DFT results

Crystal & Space group & Case & Method & Remark & Volume [Å³/atom] & measured \\
\hline
germanium carbide (GeC) & Cm, No. 8 & - & GFN1-xTB (tight binding) & - & 12.7 & - \\
NiCo5 & P2/m, No. 10 & -0.75% isotropic strain within the (001) plane & CHGNet 0.3.0 (machine-learned potential) & - & 10.7 & - \\
CdMg2Se3 & P-3m1 & - & DFT (PBE) & - & 21.9 & - \\
hexagonal zinc monosulfide & - & initialized in the wurtzite phase & PBE+D3(BJ) & - & 19.9 & volume 19.81 Å³/atom (diffraction) \\
barium nickel tetrafluoride (BaNiF4) & Cmc21, No. 36 & under uniaxial strain of +0.75% in the [100] direction & DFT (PBEsol) & - & 14.3 & unstrained BaNiF4 (Cmc21): volume 14.59 Å³/atom (296 K, diffraction) \\
cubic aluminum monophosphide & - & - & GFN1-xTB (tight binding) & - & 21.5 & - \\
ZnCu2Zr3 & Fd-3m, No. 227 & 9 GPa & DFT (PBEsol) & - & 15.8 & - \\
orthorhombic calcium dibromide & - & - & PET-OMAD-S (machine-learned potential) & - & 31.9 & volume 32.74 Å³/atom (diffraction) \\
In6AlSb7 & R3 & - & DFT (PBE) & - & 35.5 & - \\
wurtzite indium monoantimonide & - & - & PET-OMat-S (machine-learned potential) & - & 36.5 & InSb (F-43m): volume 33.98 Å³/atom (diffraction) \\
Pt2GeSi & P21/m & - & CHGNet 0.3.0 (machine-learned potential) & doubtful: it relaxed to a cell whose proportions differ from the given one's by over 8% & 16.7 & - \\
TiSi2O6 & C222 & C222 order with 67% unlike pairs & MACE-MPA-0 (machine-learned potential) & - & 15.9 & - \\
ZrHfSr2O6 & Fm-3m, No. 225 & - & PET-OMAD-S+D3(BJ) (machine-learned potential) & - & 13.7 & - \\
barium ferroniobate (Ba2FeNbO6) & P4/mmm, No. 123 & Amm2 symmetry before relaxation & DFT (PBEsol) & - & 13.0 & - \\
GaIn2ScO6 & R3, No. 146 & - & DFT (PBEsol) & - & 11.7 & - \\
WAu2S4 & P-42m, No. 111 & - & PET-OMat-S+D3(BJ) (machine-learned potential) & - & 24.3 & - \\
tin monocarbide (SnC) & R-3m, No. 166 & - & DFT (PBEsol) & - & 16.4 & - \\
InAlBN3 & Cm & - & DFT (PBEsol) & - & 10.1 & - \\
SiGe & Pm, No. 6 & +1% isotropic strain within the (001) plane & GFN1-xTB (tight binding) & - & 23.5 & - \\
NbCoSe4 & P-6m2, No. 187 & -1% isotropic strain within the (0001) plane & rev-vdW-DF2 & - & 19.4 & - \\
L12 FePd3 & - & - & DFT (r2SCAN) & - & 14.4 & - \\
BaHgF4 & R-3m & - & DFT (PBEsol) & - & 16.9 & - \\
BaCd2P2 & P-3m1 & - & PET-OMAD-S+D3(BJ) (machine-learned potential) & - & 23.7 & - \\
Mo6W & Fmmm, No. 69 & -3% isotropic strain within the (010) plane & EAM (force field) & - & 15.1 & - \\
CoMoTi & Ima2, No. 46 & +1.2% isotropic strain within the (100) plane & r2SCAN+rVV10 & - & 14.1 & - \\
YAsTeSe & R3m & - & DFT (LDA) & - & 25.8 & - \\
NiRu2 & Immm & - & DFT (r2SCAN) & - & 12.6 & - \\
In2Au3 & P-3m1, No. 164 & - & MACE-MPA-0 (machine-learned potential) & - & 22.1 & - \\
IrBiBa2O6 & Fm-3m, No. 225 & - & DFT (PBE) & - & 16.0 & - \\
BiAuF4 & Cmmm, No. 65 & - & RPBE & doubtful: it relaxed to a cell whose proportions differ from the given one's by over 8% & 20.2 & - \\
Heusler Pd2MnSb & Fm-3m, No. 225 & - & DFT (r2SCAN) & - & 16.8 & volume 16.48 Å³/atom (diffraction) \\
Mn2Cd3Te5 & R-3m, No. 166 & under uniaxial strain of +2.25% in the [11-20] direction & MACE-MPA-0 (machine-learned potential) & not the ground state & 27.5 & - \\